Simulation summary

Compound & Symmetry & Case & Method & Calculated Eg^dir [eV] & experimental value \\
\hline
Zn₂SSe & Cm, monoclinic & - & vdW-DF-C09 & 1.650 & - \\
BN & P-6m2 & +1.5% biaxial strain in the (0001) plane & GLLB-SC & 7.414 & BN (hexagonal (layered), P63/mmc): smallest direct gap = 6.42 eV (film, 300 K, photocurrent excitation spectroscopy) \\